First-principles data

Within r²SCAN, neutral interstitial B in BiAu3Mg4 (R-3m) (32-atom supercell) is found to have a largest shift of a host atom of 1.156 Å.

Br substituting for S (site 2 of 10) in Hf2Zr2VS10 (P3m1) (1 in 30) was studied in r²SCAN+D3(BJ), where its lattice constant a equals 3.590 Å, its lattice constant c equals 29.10 Å, its mean distance from the doped site to its 3 nearest neighbours equals 2.805 Å and its change in volume per atom equals 0.579 %.

A substitutional Y impurity at the La site in Al3ZnPd4La2 (C222) (substituted fraction x = 1/8) was studied in r²SCAN, where its substitution energy equals 0.07 eV.

HgCu2SiSe2Te2 (Aem2) was studied in r²SCAN, where its formation energy equals -0.21 eV per atom.

A substitutional S impurity at the O site in In2Ba4O (P2_1/m) (substituted fraction x = 1/4) was studied in N12, where its density of states within about 0.4 eV of the Fermi level equals 0.807 states/eV per atom.

CuAuK4As2 (C2/m) was studied in DD-RSH-CAM, where its computed band gap equals 2.11 eV.

Within AM05, Mn substituting for Ni (site 1 of 2) in CsNiF3 (R3m) (1 in 6) is found to have a net spin moment of the cell of 7 μB and a largest spin moment on one atom of 4.544 μB.

Within r²SCAN, the GaZn2CuSr (0 1 0) surface (Imm2) (film thickness 8.5 Å) is found to have a mean distance to the nearest neighbour of 2.614 Å, a distance between the film's outermost nuclei of 6.464 Å and a shortest distance between two atoms of 2.420 Å.

the GaInNSb (1 0 0) surface (Pmn2_1) (film thickness 7.6 Å) was studied in GAM (remark: doubtful: it includes the strain energy of another functional's geometry), where its surface energy equals 0.12 J/m².

Within PET-OMAD-S (machine-learned potential), Li3NaB4C4 (P-6m2) is found to have a bulk modulus of 138 GPa.

A substitutional Se impurity at the S site (next to 3 W) in a sheet of SnW2TaS8 (substituted fraction x = 1/32) was studied in HSE (remark: doubtful: the cell isn't fully relaxed), where its substitution energy equals 0.28 eV.

A (010)-cut slab of Co6TaTi5 (approximately 12 Å thick, {110} in cubic notation, with iridium replacing the outermost cobalt) was studied in r²SCAN (remark: doubtful), where its work function equals 4.50 eV.

Neutral interstitial O in Cd2Pb2SSe3 (P1) (32-atom supercell) was studied in r²SCAN0, where its computed widest gap near the Fermi level equals 2.799 eV and its computed gap between filled and empty levels equals 2.799 eV.

A substitutional vanadium impurity at the Nb site in MoNbB2 (Amm2) (substituted fraction x = 1/7) was studied in BEEF-vdW (remark: doubtful: it includes the strain energy of another functional's geometry), where its substitution energy equals 0.10 eV.

the Rh2LaSbAs (1 0 0) surface (P4/nmm) (film thickness 6.6 Å) was studied in vdW-DF-C09, where its computed band gap equals 0.00 eV.

A substitutional Pb impurity at the Mo site in o-MAX AlMo2TiC2 (substituted fraction x = 1/16) was studied in r²SCAN, where its lattice constant a equals 3.006 Å, its lattice constant c equals 18.95 Å, its mean distance from the doped site to its 3 nearest neighbours equals 2.538 Å and its change in volume per atom equals 2.297 %.

TiS3 (P2_1/m) was studied in r²SCAN+rVV10, where its lattice constant a equals 4.996 Å, its lattice constant b equals 3.402 Å and its lattice constant c equals 8.817 Å. Experiment gives it a = 4.968, b = 3.401, c = 8.81 Å (295 K, powder X-ray diffraction, on the paper's own axes).

Within GGA-PBEsol, a substitutional F impurity at the O site in ZnIrBa2O6 (Fm-3m) (substituted fraction x = 1/18) (remark: not the ground state; doubtful: the moment doesn't fit the electron count, so bands are partly filled on this k-mesh) is found to have a density of states within about 0.4 eV of the Fermi level of 0.379 states/eV per atom, a spin polarisation near the Fermi level of -19.12 %, a net spin moment of the cell of 7.89 μB and a largest spin moment on one atom of 1.133 μB.

K substituting for Sr in perovskite SrHfS3 (Pnma) (1 in 8) was studied in r²SCAN (remark: doubtful), where its substitution energy equals 3.72 eV.

Within r²SCAN, the IrSc2Mg (1 1 0) surface (P4/mmm) (film thickness 4.4 Å) is found to have a surface energy of 1.17 J/m².

Within GGA-PBEsol, a substitutional Zn impurity at the vanadium site in A15 PdV3 (16.7% Zn substitution) is found to have a density of states within about 0.4 eV of the Fermi level of 1.062 states/eV per atom.

Within HSE, HgCd3Ge2Te8 (C2) is found to have an electron effective mass of 0.16 electron masses.

the ZnHg3S4 (0 1 0) surface (Cm) (film thickness 6.1 Å) was studied in HISS+SOC, where its computed smallest direct gap equals 2.426 eV.

Mn5Si3-type Y5Si3 was studied in r²SCAN, where its density of states within about 0.4 eV of the Fermi level equals 0.565 states/eV per atom.

Within SOGGA11, Ga2InZnSr (C2) is found to have a density of states within about 0.4 eV of the Fermi level of 0.298 states/eV per atom.

the Ni4PdSc5 (1 1 0) surface (P4/mmm) (film thickness 8.9 Å) was studied in BEEF-vdW (remark: doubtful: it includes the strain energy of another functional's geometry), where its surface energy equals 1.30 J/m².

BaNb4O6 (P4/mmm) was studied in r²SCAN-L, where its density of states within about 0.4 eV of the Fermi level equals 0.254 states/eV per atom.

the ZrHf4C5 (1 0 0) surface (I4/m) (film thickness 14.6 Å) was studied in HISS (remark: doubtful: it includes the strain energy of another functional's geometry), where its surface energy equals 2.65 J/m².

Mg substituting for Zn in ZnTe (P6422) (1 in 12) was studied in HSE, where its computed widest gap near the Fermi level equals 1.406 eV and its computed gap between filled and empty levels equals 1.406 eV. Measurements on undoped ZnTe (F-43m) find a band gap of 2.3 eV (bulk).

A substitutional Cd impurity at the Fe site in FeMgC2O6 (R-3) (substituted fraction x = 1/4) was studied in GGA-PBEsol, where its density of states within about 0.4 eV of the Fermi level equals 0.273 states/eV per atom, its spin polarisation near the Fermi level equals -100 %, its net spin moment of the cell equals 12 μB and its largest spin moment on one atom equals 3.499 μB.

Within LDA, In2Se3S2 (Cm) (remark: doubtful: it includes the strain energy of another functional's geometry) is found to have a formation energy of -0.35 eV per atom.

Within SCAN+rVV10, the Al2SiS (1 1 0) surface (I-42d) (film thickness 7.8 Å) (remark: doubtful: it includes the strain energy of another functional's geometry) is found to have a surface energy of 0.94 J/m².